With PBEsol, we obtain for Y2LuAlO (P4/mmm) a formation enthalpy of -1.42 eV per atom.
With r²SCAN, we obtain for Hg3S2Se (P31m) (remark: without LO-TO splitting) an ω_max(Γ) of 267 cm-1.
With r²SCAN, we obtain for ordered Sn0.5Ge1.5C (P3m1) (pressure: 5 GPa) a lowest zone-center optical phonon frequency (negative if imaginary) of 64.99 cm-1.
With r²SCAN, we obtain for monoclinic NaN3 a mean clamped-ion dielectric constant of 2.335 and a polarization-averaged long-wavelength refractive index of 1.528. When NaN3 (R-3m) is measured, the electronic permittivity is 2.2 and the refractive index is 1.52 (along c).
With PBEsol, we obtain for HfMoGe (Pnma) ((010) in-plane biaxial strain of +0.5%) (remark: without LO-TO splitting) an ω_max(Γ) of 308 cm-1.
With r²SCAN, we obtain for lithium niobite (LiNbO2) ((10-10) in-plane biaxial strain of +2%) a volume of 9.8 Å³ per atom. In the lab, unstrained LiNbO2 (P63/mmc) shows a volume of 9.66 Å³/atom (diffraction).
Calculations on Sc2SeI4 (I4/mmm) with PBEsol (remark: without LO-TO splitting) yield an ω_max(Γ) of 142 cm-1.
With MACE-MPA-0 (machine-learned potential), we obtain for MgSc2Ti (P4/mmm) (remark: doubtful: it relaxed to a cell whose proportions differ from the given one's by over 8%) a B_0 of 57 GPa.
With GW (G0W0@r2SCAN), we obtain for ScCuS2 (P-42_1m) a calculated energy gap of 1.70 eV. In experiments on ScCuS2 (P3m1), the band gap is 2.05 eV (powder, diffuse reflection spectroscopy).
With rev-vdW-DF2, we obtain for RaSr2Se3 (P-3m1) (+2% biaxial strain in the (11-20) plane) a calculated smallest direct gap of 2.354 eV.
With r²SCAN, we obtain for Sc3Au2Sn3 (P-62m) a D_calc of 8.611 g cm⁻³, an average nearest-neighbor distance ⟨d_NN⟩ of 2.903 Å, a unit-cell parameter a of 7.626 Å, a cell length c of 3.388 Å and an average Au-site bond length (11 nearest neighbors) of 2.999 Å.
With PBEsol, we obtain for Hf2SnAs3 (P-4m2) (on the lattice of Hf2GeAs3) an intrinsic resistivity at 300 K of 23.1 uOhm cm.
With PBEsol, we obtain for Ni7Al (I4/mmm) (remark: without LO-TO splitting) an ω_max(Γ) of 344 cm-1.
Calculations on HfZr2Cu (P4/mmm) with PBEsol yield a calculated energy gap of 0.00 eV.
With MACE-MPA-0 (machine-learned potential), we obtain for Sr4Au4As3P (Imm2) ((001) in-plane biaxial strain of -0.5%) a volume of 26.3 Å³ per atom.
Calculations on TaRhCoCu (F-43m) with r²SCAN yield a near-Fermi-level density of states (DOS, window half-width ≈ 0.2 eV) of 0.271 states/eV per atom and a ⟨v_F⟩ of 4.136 10⁵ m/s.
Calculations on Be4Se3O (P-43m) (+2% axial strain along [110] at fixed cross-section) with r²SCAN (remark: without LO-TO splitting) yield an ω_max(Γ) of 650 cm-1.
Calculations on Al3As2Sb (P3m1) with PBEsol yield a hole effective mass (harmonic mean over directions) of 0.225 m0, a Hill shear modulus of 34.79 GPa, a modulus of elasticity (Hill average) of 88.42 GPa, a c11 of 116.3 GPa and a c12 of 40.14 GPa.
Calculations on LaTi2Ga2 (I4/mmm) with LDA yield a near-Fermi-level density of states (DOS, window half-width ≈ 0.2 eV) of 1.500 states/eV per atom and a largest local spin magnetic moment μ_spin of 0.000 μB.
Calculations on scheelite-type HfSiO4 (I41/a) with MACE-MPA-0+D3(BJ) (machine-learned potential) yield a volume of 9.8 Å³ per atom. In the lab, HfSiO4 (I41/amd) shows a volume of 10.73 Å³/atom (diffraction).
With HSE06, we obtain for ordered CdS0.75Te0.25 (Cm) (-0.5% strain applied along the [100] axis) a volume of 27.7 Å³ per atom.
Calculations on ordered Hf0.5Ti0.5Se2 (Pmn2_1) with r²SCAN yield a calculated energy gap of 0.36 eV.
Calculations on WRu3Si2 (P4/mmm) with LDA yield a near-Fermi-level density of states (DOS, window half-width ≈ 0.2 eV) of 0.383 states/eV per atom.
Calculations on Tl2PdCl3Br (Amm2) with DSH+SOC yield a calculated smallest direct gap of 3.870 eV.
With r2SCAN+SOC, we obtain for SnHg4Se5 (I-4) a calculated energy gap of 0.74 eV.
With r²SCAN, we obtain for CdBiS2Br (C2/m) a D_calc of 6.080 g cm⁻³, an average nearest-neighbor distance ⟨d_NN⟩ of 2.648 Å, a unit-cell parameter a of 13.07 Å, a lattice parameter b of 4.030 Å, a cell length c of 9.654 Å and an angle β between the conventional lattice vectors a and c of 91.58 degrees. When it is measured, a = 12.977 Å (293.15 K, X-ray diffraction, on the paper's own axes).
Calculations on AuInGa2 (P4/mmm) with HSE06 yield a c33 of 77.37 GPa, a c44 of 6.17 GPa, a ν (Hill average) of 0.450, a polycrystalline longitudinal sound velocity of 2.554 km s⁻¹, a speed of sound (shear waves, polycrystal) of 0.774 km s⁻¹ and a Debye characteristic temperature from elastic data of 96.49 K.
With r²SCAN, we obtain for Hf3Ge3N8 (R-3m) (-1.5% biaxial strain in the (11-20) plane) a static dielectric constant κ of 23.1.
Calculations on RhCu (P4/nmm) with optB86b-vdW yield a formation enthalpy of 0.04 eV per atom.
With r²SCAN, we obtain for SrPt2ZnGa (I-4m2) a ρ × λ parallel to the c axis of 15.16 10⁻¹⁶ Ω m².
Calculations on ordered Ge0.625Si0.375 (R3m) (+2.4% axial strain along [11-20] at fixed cross-section) with PBEsol (remark: without LO-TO splitting) yield an ω_max(Γ) of 395 cm-1.
With r²SCAN, we obtain for In2AlGa3As6 (P1) a formation enthalpy of -0.46 eV per atom.